DFT (LDA) predicts that the Co-Al-Cu compound CoAl3Cu2 in P4mm (at 1.5 GPa) has a theoretical electronic band gap of 0.00 eV.
RPBE gives magnesium chloride (MgCl2) in P42/mnm a theoretical electronic band gap of 4.72 eV. Experimentally, MgCl2 (R-3m) has a band gap of 9.2 eV.
PBE+D4 predicts that rubidium silver indium bromide (Rb2AgInBr6) in Fm-3m (+2.4% biaxial strain in the (001) plane, other dimensions held) has a theoretical electronic band gap of 0.22 eV.
DFT-PBEsol gives ordered Si0.5Ge0.2Sn0.3 in R3m (-4.5% biaxial strain in the (0001) plane, other dimensions held) a theoretical electronic band gap of 0.00 eV.
HSE06@PBE gives RbNaCO3 in P3m1 (-1.5% uniaxial strain along [0001], other dimensions held) a theoretical electronic band gap of 4.78 eV.
DFT-PBEsol gives scheelite-type CeAsO4 a theoretical electronic band gap of 0.00 eV.
HSE06@PBE gives Al3P2As in Cm (on the lattice of Ga3P2As) a theoretical electronic band gap of 2.52 eV.
DFT (r2SCAN) predicts that tetragonal PbTiO3 (+2% biaxial strain in the (001) plane, other dimensions held) has a theoretical electronic band gap of 2.31 eV.
DFT-PBE predicts that ordered Ge0.25Si0.75 in Pm (-1.5% biaxial strain in the (001) plane) has a theoretical electronic band gap of 0.35 eV.
DFT-PBE gives the Ag-Au-Al compound AgAu4Al in P-6m2 a theoretical electronic band gap of 0.00 eV.
DFT (LDA) predicts that YAlO3 in R-3 has a theoretical electronic band gap of 4.71 eV.
DFT (LDA) predicts that GaAlAsSb in Pmm2 (remark: doubtful: the gap is so narrow that the bands may be crossed or inverted) has a theoretical electronic band gap of 0.14 eV.
HSE06@PBE predicts that Cd3ZnSe4 in P-43m has a theoretical electronic band gap of 1.56 eV.
HSE03 gives Ba2HfZrO6 in P4/mmm a theoretical electronic band gap of 4.57 eV.
HSE03 predicts that copper indium tin oxide (CuInSn2O6) in Pmm2 (+2.4% uniaxial strain along [001], other dimensions held) has a theoretical electronic band gap of 0.00 eV.
DFT-PBEsol predicts that magnesium zirconium oxide (Mg2ZrO4) in Imma has a theoretical electronic band gap of 3.87 eV.
PBE0@PBE gives ordered As2S1.5Se1.5 in Cm (-2.25% biaxial strain in the (100) plane) a theoretical electronic band gap of 1.55 eV. In the lab, unstrained As2S1.5Se1.5 (amorphous) shows an optical gap of 2.0 eV.
DFT-PBEsol gives cubic K2SnBr6 in Fm-3m a theoretical electronic band gap of 1.03 eV.
HSE06@PBE gives Mg2Hg2STe3 in Pmm2 a theoretical electronic band gap of 1.14 eV.
DFT-PBEsol predicts that the La-Sc compound La3Sc in Imm2 has a theoretical electronic band gap of 0.00 eV.
vdW-DF-cx predicts that MgSnSeTe in P4/mmm has a theoretical electronic band gap of 0.00 eV.
hybrid DFT (HSE06) predicts that ordered Zr0.5Ti0.5O2 in P2/c has a theoretical electronic band gap of 4.33 eV. Measurements on Zr0.5Ti0.5O2 (alloy, Pbcn) find a band gap of 3.65 eV (diffuse reflectance at room temperature).
hybrid DFT (HSE06) gives barium strontium titanium oxide (BaSrTi2O6) in Amm2 a theoretical electronic band gap of 3.31 eV. In the lab, Ba0.5Sr0.5TiO3 (alloy, Pm-3m) shows an optical gap of 3.96 eV (film).
HSE06@PBE gives magnesium zinc oxide (MgZn2O3) in Cmc21 (+1.6% uniaxial strain along [010], other dimensions held) a theoretical electronic band gap of 3.02 eV. In the lab, MgZn2O3 (alloy, P63mc) shows a band gap of 3.99 eV (film, optical transmission).